Crystal	Space group	Theory	Result	measured
monoclinic SrGa2Ge2O8	P2_1/c	HSE06	calculated least direct gap 5.15 eV; calculated band gap with spin-orbit coupling 5.15 eV	-
tetragonal Rb3CrF7	P4/mbm	HSE06	calculated least direct gap 2.66 eV	-
monoclinic C18H16N4Pt	C2/c	HSE06	calculated least direct gap 3.74 eV; calculated band gap with spin-orbit coupling 3.66 eV; calculated least direct gap with spin-orbit coupling 3.73 eV	-
triclinic C16H32CoN6O14	P-1	r²SCAN+rVV10	calculated least direct gap 1.74 eV	-
rhombohedral Ba3FeRhO6	R-3c	HSE06	calculated least direct gap 3.00 eV	-
rhombohedral RbNa6SbO6	R-3m	HSE06	calculated least direct gap 3.49 eV; calculated band gap with spin-orbit coupling 3.49 eV; calculated least direct gap with spin-orbit coupling 3.49 eV	-
triclinic Rb2ZnSnCl6	P1	HSE06	calculated least direct gap 4.29 eV; calculated band gap with spin-orbit coupling 4.09 eV; calculated least direct gap with spin-orbit coupling 4.25 eV	-
BaTaO2N	P4/mmm	HSE06	calculated least direct gap 1.55 eV; calculated band gap with spin-orbit coupling 1.44 eV; calculated least direct gap with spin-orbit coupling 1.44 eV	BaTaO2N (alloy, Pm-3m): band gap = 2.0 eV
Rb4Mo5O15(SeO3)2·2H2O	C2	HSE06	calculated least direct gap 4.12 eV; calculated band gap with spin-orbit coupling 4.11 eV	-
monoclinic FrTiCl3	C2/m	HSE06	calculated least direct gap 2.35 eV; calculated band gap with spin-orbit coupling 2.32 eV	-
monoclinic K2YP2S7	C2	r²SCAN+rVV10	calculated least direct gap 2.63 eV	-
K3UGe2O8	P-3m1	r²SCAN+U	calculated least direct gap 2.57 eV; calculated band gap with spin-orbit coupling 2.36 eV	-